Computed values

Formula & Symmetry & System & Functional & Remark & Result & measured \\
\hline
α-NbO2 & I41/a & - & DFT-PBEsol & of the electrons alone, at long wavelengths & refractive index 3.81; birefringence 0.348 & - \\
K$_3$Cu$_3$Th$_2$S$_7$ & Cmcm & - & vdW-DF-cx & - & lattice constant a 4.017 Å; lattice constant b 14.026 Å; lattice constant c 24.449 Å & - \\
NaV$_2$O$_5$ & Pmmn & - & DFT-PBE & - & electronic permittivity 6.86 & electronic permittivity = 4.9 (single crystal, along a, 300 K, oscillator fit to infrared reflectivity) \\
half-Heusler HfCoSb & - & - & DFT-HSE06 & - & elastic constant C33 310 GPa; elastic constant C44 83.6 GPa; elastic constant C66 83.6 GPa & - \\
calcite-type MgCO$_3$ & - & - & LAK & - & volume 9.3 Å³/atom & volume = 9.29 Å³/atom (diffraction) \\
wulfenite (PbMoO$_4$) & I4$_1$/a & - & DFT-r2SCAN & - & electronic permittivity 4.90 & - \\
Ga4SnSe7 & Pc & - & HSEsol & - & formation energy -0.67 eV/atom & - \\
MnP-type NiSi & Pnma & - & BEEF-vdW & - & isotropic shear modulus 75.4 GPa; isotropic Young's modulus 196 GPa; isotropic Poisson's ratio 0.298; elastic constant C11 260 GPa; elastic constant C12 157 GPa; elastic constant C13 86.5 GPa & NiSi (Pnma): Young's modulus = 132 GPa (average in polycrystalline thin film) \\
hcp Sc & - & - & HSE06+D3 & - & magnetic moment 0.71 μB/atom & - \\
beta-HfB$_2$O$_5$ & - & - & AM05 & - & lattice constant a 4.379 Å; lattice constant b 6.898 Å; lattice constant c 8.971 Å; cell angle β 90.61 degrees & a = 4.385, b = 6.906, c = 8.976 Å (X-ray diffraction, on the paper's own axes) \\
delta-CsSnI$_3$ & - & r2SCAN+rVV10 optimized structure & HISS & - & theoretical least direct gap 2.95 eV & - \\
L12 ZrRh$_3$ & - & - & HSE06+D3 & - & lattice constant a 3.858 Å & a = 3.921 Å (Cu3Au type) \\
KPb$_2$Cl$_5$ & P2$_1$/c & - & DFT-PBEsol & it relaxed far from the starting structure & formation energy -1.42 eV/atom & - \\
orthorhombic perovskite SrHfO$_3$ & Pnma & - & r2SCAN0 & - & theoretical least direct gap 7.03 eV & SrHfO3 (Pnma): band gap = 6.1 eV (film, spectroscopic ellipsometry) \\
Ti$_2$AlC MAX phase & - & - & B3LYP & - & Debye temperature 728 K & Debye temperature = 741 K (polycrystal, from elastic constants, resonant ultrasound spectroscopy) \\
B2 CoAl & - & - & DFT-r2SCAN & - & elastic constant C66 161 GPa & - \\
Li$_2$In$_2$GeS$_6$ & Cc & - & optB86b-vdW & - & volume 22.5 Å³/atom & volume = 22.29 Å³/atom (296 K, diffraction) \\
rock-salt EuTe & Fm-3m & - & AM05 & - & longitudinal speed of sound 3.17 km/s; transverse speed of sound 1.91 km/s; Debye temperature 189 K & Debye temperature = 189 K (NaCl type, from elastic constants) \\
Na2SiO3 & Cmc21 & - & r2SCAN0 & - & formation energy -2.59 eV/atom & formation enthalpy = -1554.9 kJ/mol (298 K) \\
calomel (HgCl) & - & r2SCAN+rVV10 optimized structure & G₀W₀@HSE06 & - & theoretical least direct gap 4.77 eV & - \\
rock-salt LiBr & Fm-3m & - & RPBE & - & static dielectric constant 27.7 & static permittivity = 13.23 (293 K) \\
filled skutterudite PrFe$_4$P$_{12}$ & - & - & PBE+U & in its own antiferromagnetic order; 4f moments left out & magnetic moment 0.00 μB/atom & - \\
YbFe$_2$O$_4$ & R-3m & - & revPBE+D3 & D3 may have made this false & lattice constant a 3.428 Å; lattice constant c 25.462 Å & a = 3.455 Å (YbFe2O4 type, single crystal, X-ray diffraction) \\
K$_3$Ta$_2$AsSe$_{11}$ & Cc & r2SCAN+rVV10 optimized structure & LC-ωPBE & - & theoretical least direct gap 6.62 eV & - \\
hP12-WB2 & P63/mmc & - & vdW-DF-cx & - & volume 9.2 Å³/atom & volume = 8.91 Å³/atom (diffraction) \\
orthorhombic I & - & - & vdW-DF2 & - & volume 47.4 Å³/atom & volume = 41.15 Å³/atom (100 K, diffraction) \\
half-Heusler YPtSb & - & - & r2SCAN, corrected for spin-orbit coupling & - & formation energy -1.34 eV/atom & - \\
olivine LiFePO$_4$ & - & - & DFT-PBE & - & static dielectric constant 10.5 & - \\
YAB (YAl$_3$(BO$_3$)$_4$) & R32 & - & r2SCAN+D3 & - & longitudinal speed of sound 9.39 km/s; transverse speed of sound 4.95 km/s; Debye temperature 784 K & Debye temperature = 820 K (calorimetric, approximate, from specific heat at 1.5-25 K) \\
cubic Rb$_2$TeI$_6$ & - & - & r2SCANh & - & theoretical band gap 1.94 eV & Rb2TeI6 (P4/mnc): optical gap = 1.43 eV (optical) \\
Na$_2$SO$_3$ & P-3 & - & DFT-HSE06 & - & volume 13.3 Å³/atom & volume = 13.10 Å³/atom (diffraction) \\
SnP$_2$S$_6$ & R3 & - & optB88-vdW & - & formation energy -0.30 eV/atom & - \\